{"formula": "trigonal HfTa2O6", "sg": "#164", "xc": "DFT-PBE", "unit-cell parameter a [Å]": 3.621, "unit cell dimension c [Å]": 8.338, "ρ_calc [g/cm³]": 11.16, "⟨d_NN⟩ [Å]": 2.148, "minimum interatomic distance [Å]": 2.135}
{"formula": "monoclinic CdHgZnTe3", "sg": "#8", "xc": "DFT-PBE", "unit-cell parameter a [Å]": 15.20, "unit-cell edge length b [Å]": 4.579, "unit cell dimension c [Å]": 6.501, "ρ_calc [g/cm³]": 6.181, "⟨d_NN⟩ [Å]": 2.745, "angle β between the conventional lattice vectors a and c [deg]": 115.3}
{"formula": "rhombohedral ZnIn2GeO6", "sg": "#148", "case": "germanium-site silicon, 1 in 4", "xc": "DFT-PBE", "unit-cell parameter a [Å]": 5.401, "unit cell dimension c [Å]": 13.56, "average nearest-neighbor distance at the 6-coordinate dopant site [Å]": 1.835, "lattice volume change on a per-atom basis [%]": -1.720}
{"formula": "orthorhombic Pd3Cu3In2", "sg": "#25", "case": "copper-site gold (site 3 of 3), 16.7% Au", "xc": "DFT-r2SCAN", "unit-cell parameter a [Å]": 3.805, "unit-cell edge length b [Å]": 4.043, "unit cell dimension c [Å]": 7.998, "average nearest-neighbor distance at the 12-coordinate dopant site [Å]": 2.758, "lattice volume change on a per-atom basis [%]": 2.525}
{"formula": "cubic Cu2O", "sg": "#224", "xc": "DFT-PBEsol", "unit-cell parameter a [Å]": 4.232, "ρ_calc [g/cm³]": 6.269, "⟨d_NN⟩ [Å]": 1.833, "minimum interatomic distance [Å]": 1.833, "lab value": "a = 4.2 Å (cubic), density = 6 g/cm³ (cubic)"}
{"formula": "rhombohedral BaTiO3", "case": "barium-site potassium, under -1% of biaxial strain in the (0001) plane, 1 in 7", "xc": "DFT-PBE", "unit-cell parameter a [Å]": 5.691, "unit cell dimension c [Å]": 7.084, "average nearest-neighbor distance at the 12-coordinate dopant site [Å]": 2.881, "lattice volume change on a per-atom basis [%]": -0.444}
{"formula": "alpha-quartz SiO2", "sg": "P3121", "xc": "DFT-PBE", "unit-cell parameter a [Å]": 5.021, "unit cell dimension c [Å]": 5.510, "lab value": "a = 4.914, c = 5.405 Å (α-quartz)"}
{"formula": "orthorhombic HfTiNbN3", "sg": "#44", "xc": "DFT-PBEsol", "unit-cell parameter a [Å]": 3.087, "unit-cell edge length b [Å]": 4.363, "unit cell dimension c [Å]": 9.325, "ρ_calc [g/cm³]": 9.552, "⟨d_NN⟩ [Å]": 2.158, "minimum interatomic distance [Å]": 2.117}
{"formula": "tetragonal MnFeNi2", "sg": "#123", "case": "nickel-site copper, 12.5% Cu", "xc": "DFT-PBE", "unit-cell parameter a [Å]": 2.621, "unit cell dimension c [Å]": 6.946, "average nearest-neighbor distance at the 12-coordinate dopant site [Å]": 2.582, "lattice volume change on a per-atom basis [%]": 0.661}
{"formula": "rhombohedral Zn2PBr", "sg": "#160", "case": "phosphorus-site arsenic, under +1% of biaxial strain in the (0001) plane (on the ordered crystal's own axes), 1 in 7", "xc": "DFT-PBE", "unit-cell parameter a [Å]": 4.025, "unit cell dimension c [Å]": 22.02, "average nearest-neighbor distance at the 4-coordinate dopant site [Å]": 2.399, "lattice volume change on a per-atom basis [%]": 0.426}
{"formula": "L10 PdHg", "case": "mercury-site cadmium, 1 in 16", "xc": "DFT-PBEsol", "unit-cell parameter a [Å]": 3.031, "unit cell dimension c [Å]": 3.712, "average nearest-neighbor distance at the 12-coordinate dopant site [Å]": 2.891, "lattice volume change on a per-atom basis [%]": -0.198}
{"formula": "pyrite-type SiAs2", "sg": "Pa-3", "xc": "DFT-PBEsol", "unit-cell parameter a [Å]": 6.031, "lab value": "a = 6.023 Å (diffraction)"}
{"formula": "trigonal InYAl2N4", "sg": "#156", "xc": "DFT-PBE", "unit-cell parameter a [Å]": 3.396, "unit cell dimension c [Å]": 11.06, "ρ_calc [g/cm³]": 4.714, "⟨d_NN⟩ [Å]": 1.983, "average distance d_avg from In to the 4 nearest atoms [Å]": 2.143}
{"formula": "rhombohedral Zn2SSe", "sg": "#160", "xc": "DFT-r2SCAN", "unit-cell parameter a [Å]": 3.906, "unit cell dimension c [Å]": 38.33}
{"formula": "rhombohedral Ga3BP4", "sg": "#160", "case": "phosphorus-site silicon (site 1 of 4), 25% Si", "xc": "DFT-PBE", "unit-cell parameter a [Å]": 3.742, "unit cell dimension c [Å]": 37.14, "average nearest-neighbor distance at the 4-coordinate dopant site [Å]": 2.281, "lattice volume change on a per-atom basis [%]": 1.304}
{"formula": "monoclinic SnSSe", "sg": "#12", "case": "tin-site niobium (next to 2 S and 4 Se), 25% Nb", "xc": "PBE+D3(BJ)", "unit-cell parameter a [Å]": 13.27, "unit-cell edge length b [Å]": 3.743, "unit cell dimension c [Å]": 6.441, "average nearest-neighbor distance at the 6-coordinate dopant site [Å]": 2.567, "lattice volume change on a per-atom basis [%]": -2.546}
{"formula": "monoclinic Ni5Ag2", "sg": "#12", "xc": "DFT-PBE", "unit-cell parameter a [Å]": 10.67, "unit-cell edge length b [Å]": 2.676, "unit cell dimension c [Å]": 6.594, "ρ_calc [g/cm³]": 9.381, "⟨d_NN⟩ [Å]": 2.494, "angle β between the conventional lattice vectors a and c [deg]": 106.8}
{"formula": "orthorhombic FePdNi", "sg": "#44", "xc": "DFT-PBEsol", "unit-cell parameter a [Å]": 2.627, "unit-cell edge length b [Å]": 3.501, "unit cell dimension c [Å]": 7.978, "ρ_calc [g/cm³]": 9.999, "⟨d_NN⟩ [Å]": 2.527, "minimum interatomic distance [Å]": 2.495}
{"formula": "orthorhombic GaAl2N3", "sg": "#36", "xc": "DFT-PBEsol", "unit-cell parameter a [Å]": 9.403, "unit-cell edge length b [Å]": 5.426, "unit cell dimension c [Å]": 5.062, "ρ_calc [g/cm³]": 4.262, "⟨d_NN⟩ [Å]": 1.899, "minimum interatomic distance [Å]": 1.888}
{"formula": "trigonal Cd2ZnS3", "sg": "#156", "case": "zinc-site manganese, 1 in 4", "xc": "DFT-PBE", "unit-cell parameter a [Å]": 4.074, "unit cell dimension c [Å]": 10.03, "average nearest-neighbor distance at the 4-coordinate dopant site [Å]": 2.454, "lattice volume change on a per-atom basis [%]": 0.504}
{"formula": "Pt3Cd", "sg": "Pm-3m", "case": "Pb substituting for Cd, 1 in 8", "xc": "DFT-r2SCAN", "unit-cell parameter a [Å]": 4.022, "average nearest-neighbor distance at the 12-coordinate dopant site [Å]": 2.870, "lattice volume change on a per-atom basis [%]": 0.887}
{"formula": "8H-SiC", "sg": "P63mc", "case": "P substituting for Si (site 3 of 4), 12.5% P", "xc": "DFT-PBE", "unit-cell parameter a [Å]": 3.096, "unit cell dimension c [Å]": 20.03, "average nearest-neighbor distance at the 4-coordinate dopant site [Å]": 1.852, "lattice volume change on a per-atom basis [%]": -0.969}
{"formula": "rhombohedral ZnAl", "sg": "#166", "xc": "DFT-PBE", "unit-cell parameter a [Å]": 2.869, "unit cell dimension c [Å]": 13.34}
{"formula": "Ge2BiSbTe5", "sg": "Cm", "xc": "DFT-r2SCAN", "remark": "doubtful: the k-mesh, or the interpolation on it, may be too coarse", "unit-cell parameter a [Å]": 13.73, "unit-cell edge length b [Å]": 6.022, "unit cell dimension c [Å]": 9.748, "ρ_calc [g/cm³]": 6.256, "⟨d_NN⟩ [Å]": 2.842, "average distance d_avg from Sb to the 6 nearest atoms [Å]": 3.093}
{"formula": "cubic Na3LiI4", "sg": "#215", "xc": "DFT-PBEsol", "unit-cell parameter a [Å]": 6.876}
{"formula": "SiGe7", "sg": "P-43m", "case": "P substituting for Si, 1 in 4", "xc": "DFT-PBE", "unit-cell parameter a [Å]": 5.737, "average nearest-neighbor distance at the 4-coordinate dopant site [Å]": 2.463, "lattice volume change on a per-atom basis [%]": 0.530}
{"formula": "H2Cd2O2BrCl", "sg": "P3m1", "xc": "DFT-PBEsol", "unit-cell parameter a [Å]": 3.697, "unit cell dimension c [Å]": 10.40}
{"formula": "InGaSSe", "case": "Br substituting for S in a sheet, 1 in 9", "xc": "DFT-PBEsol", "unit-cell parameter a [Å]": 3.822, "thickness between the outermost atoms [Å]": 5.037, "average nearest-neighbor distance at the 3-coordinate dopant site [Å]": 2.694, "ΔA_atom/A_atom [%]": 2.423}
{"formula": "rock salt ZnO", "case": "oxygen-site nitrogen, 1 in 16", "xc": "DFT-PBE", "unit-cell parameter a [Å]": 4.330, "average nearest-neighbor distance at the 6-coordinate dopant site [Å]": 2.124, "lattice volume change on a per-atom basis [%]": 0.043}
{"formula": "tetragonal Ti2CN", "sg": "#123", "xc": "DFT-PBEsol", "unit-cell parameter a [Å]": 3.003, "unit cell dimension c [Å]": 4.251}
{"formula": "tetragonal Pb2ZrSnO6", "sg": "#99", "xc": "DFT (LDA)", "unit-cell parameter a [Å]": 5.749, "unit cell dimension c [Å]": 4.155, "ρ_calc [g/cm³]": 8.710, "⟨d_NN⟩ [Å]": 2.122, "average distance d_avg from Pb to the 4 nearest atoms [Å]": 2.559}
{"formula": "monoclinic Mg2MnSe3", "sg": "#12", "xc": "DFT-PBEsol", "unit-cell parameter a [Å]": 6.618, "unit-cell edge length b [Å]": 11.47, "unit cell dimension c [Å]": 3.827}